Calculated properties

Q: What does HSE06@PBE give for Li2GeWO6 (space group R-3)?
A: The theoretical lowest direct bandgap is 4.686 eV.

Q: What does LDA give for the Pb2STe(11-20) surface (space group P3m1) (8.6 Å thick film)?
A: The theoretical VBM–CBM gap is 0.57 eV.

Q: What does PW91 give for the CdHgSeTe(11-20) surface (space group R3m) (6.8 Å thick film)?
A: The γ_surf is 0.26 J m⁻².

Measurements on YSb (Fm-3m) find a volume of 29.28 Å³/atom (diffraction).
Task: estimate the PBE result for YSb (yttrium antimonide) (space group Immm).
Answer: average volume per atom 29.9 Å³ per atom

Task: estimate the r²SCAN result for a sheet of SnGeS2Se2 (space group Pm) (1 layer) (remark: doubtful).
Answer: ionization potential (IP) 6.37 eV

Q: What does PBEsol give for a boron atom occupying a silicon lattice site (site 1 of 3) in GeSi3 (space group P-6m2) (1 of 24 replaced)?
A: The substitution energy is 0.76 eV.

Q: What does PET-OMat-S (machine-learned potential) give for PdNi2 (space group P-3m1)?
A: The average volume per atom is 12.5 Å³ per atom.

Q: What does PBE+D3(BJ) give for an antimony atom occupying a tellurium lattice site (site 3 of 4) in monoclinic molybdenum ditelluride (1 of 16 replaced)?
A: The substitution energy is 0.63 eV.

Q: What does HSE06@PBE give for a sheet of SnGeS2 (space group P21/m) (2 layers)?
A: The electron affinity χ is 3.71 eV.

Task: estimate the PBE+D3(BJ) result for W4Se5Te3 (space group P3m1).
Answer: elastic stiffness coefficient c13 14.56 GPa, elastic stiffness coefficient c33 71.49 GPa and elastic stiffness coefficient c44 26.17 GPa

Q: What does PBEsol give for a neutral zirconium-on-titanium antisite defect in ZrTiSi2 (space group Pmc21) (32-atom host supercell, chemical potentials taken from the elemental phases)?
A: The ΔE_f is -0.40 eV.

Task: estimate the PBEsol result for a neutral Hg vacancy in CdHgS2 (space group P-4m2) (32-atom cell).
Answer: theoretical widest DOS gap near the Fermi level E_F 0.437 eV and theoretical electronic gap between occupied and empty levels 0.000 eV

Q: What does PBEsol give for rutile vanadium dioxide?
A: The net magnetization is 0.33 μ_B/atom.

Task: estimate the PBE result for the (010) surface of Bi3SbS3Te3 (space group Cm) (6.3 Å film).
Answer: electron affinity χ 3.89 eV

Task: estimate the SevenNet-0 (machine-learned potential) result for a neutral missing oxygen atom (site 4 of 4) in LuScSi2O7 (space group C2) (33-atom host supercell, chemical potentials taken from the elemental phases).
Answer: ΔE_f 6.70 eV

Task: estimate the PET-OMat-S (machine-learned potential) result for MgIn2TiN4 (space group P-6m2).
Answer: bulk modulus B_0 137 GPa